First-principles data

We ran PBE+D4 on Al2PAs [R3m] (-1.5% uniaxial strain along [1-100]) and found that its volume is 21.4 Å³/atom. When Cu2InGaO4 [No. 164] (+2.4% isotropic strain within the (10-10) plane) is calculated with r2SCAN+rVV10, the volume is 12.4 Å³/atom. We ran PBE+U on CsZnVF6 [Imma] and found that its volume is 16.8 Å³/atom. We ran DFT (PBEsol) on Pd3Cd3P2 [Pm] and found that its volume is 17.4 Å³/atom. Measurements on unstrained NiWO4 (P2/c) find a volume of 10.65 Å³/atom (diffraction). When wolframite NiWO4 (uniaxially strained by -2.4% along [001]) is calculated with r2SCAN meta-GGA, the volume is 10.6 Å³/atom. In the lab, ZrC (Fm-3m) shows a volume of 12.98 Å³/atom (298 K, diffraction). When rock salt ZrC is calculated with DFT (PBEsol), the volume is 12.7 Å³/atom. Measurements on HfO2 (Fm-3m) find a volume of 11.15 Å³/atom (diffraction). When cubic HfO2 [Fm-3m] is calculated with DFT (PBEsol), the volume is 10.5 Å³/atom. We ran DFT (PBEsol) on K4ZnSb2 [No. 20] and found that its volume is 37.7 Å³/atom. We ran EAM (force field) on Fe5Ni [No. 65] and found that its volume is 11.4 Å³/atom. When IrCoPdSi6 [No. 156] (at 4.5 gigapascals) is calculated with PET-MAD-S 1.6 (machine-learned potential), the volume is 14.1 Å³/atom. We ran PET-OMat-S (machine-learned potential) on ordered Cd0.5Mg0.5S [No. 8] and found that its volume is 24.6 Å³/atom. When CuAu-ordered GaAlN2 [P-4m2] (+3% uniaxial strain along [001]) is calculated with revTPSS, the volume is 11.1 Å³/atom.